Formula; Space group; System; measured; Functional; Remark; Result
In3Sn intermetallic; Cmmm; -; -; r²SCAN; -; volume 26.6 Å³ per atom
ZnGeCSe; I212121; neutral Se-on-C antisite, 32-atom cell, from the pure elements; -; MACE-MPA-0 (machine-learned potential); -; E_f -1.47 eV
calcium magnesium oxide (CaMgO2); P4/mmm; -; -; HSE; -; calculated bandgap 4.71 eV
C40 NbSi2(0001); -; 11.0-Å-thick slab; bulk NbSi2 (P6222): band gap = 0 eV (a metal, no gap); RPBE; -; calculated bandgap 0.00 eV
IrCu5Al4 intermetallic; C2/m; -; -; GGA-PBEsol; -; "unit-cell edge length a 11.95 Å; b-axis lattice constant 3.985 Å; cell length c 6.890 Å; crystallographic density Dx 7.539 g/cm^3; average nearest-neighbour interatomic distance 2.424 Å; β angle of the conventional unit cell 123.9 deg"
cesium rubidium hydride (CsRb3H4); Pm-3m; neutral hydrogen vacancy (next to 2 Cs and 4 Rb), calculated in a cell of 32 atoms; -; PBE+D3(BJ); -; "net spin magnetisation per cell 1 μ_B; maximum atom-resolved spin moment 0.120 μ_B"
Sb4Se3Te3; Cm; free-standing 2D crystal, 3-layer; -; r²SCAN+D3(BJ); doubtful; electron affinity 4.29 eV
CrAu3 intermetallic; Pm-3m; (111) slab, 4.7-Å-thick slab; -; GGA-PBEsol; -; "near-EF spin polarization 60.97 %; maximum atom-resolved spin moment 3.703 μ_B"
Ti2ZrN2O; I4mm; -; -; GGA-PBE; -; DOS near EF (about ±0.2 eV) 0.521 states/eV per atom
BaK3Se2Cl; P4/mmm; neutral selenium antisite on the chlorine site, supercell size: 28 atoms, reference: pure elements; -; GGA-PBEsol; doubtful; E_f 2.33 eV
face-centered cubic Ag(001); -; 6.1-Å-thick slab; -; rev-vdW-DF2; -; DOS near EF (about ±0.2 eV) 0.278 states/eV per atom
Pt2CdGa3 intermetallic; Pn-3m; -; -; PET-OMAD-S (machine-learned potential); -; "G_VRH 16.34 GPa; E_Hill 46.80 GPa; highest zone-center phonon frequency of the computed cell 209.6 cm⁻¹; mixing energy relative to PtCd2 and PtGa2 in the Fm-3m structure 51.31 meV per atom; Poisson's ratio νH in the Hill approximation 0.432; longitudinal sound velocity vl (polycrystalline) 3.578 km s⁻¹"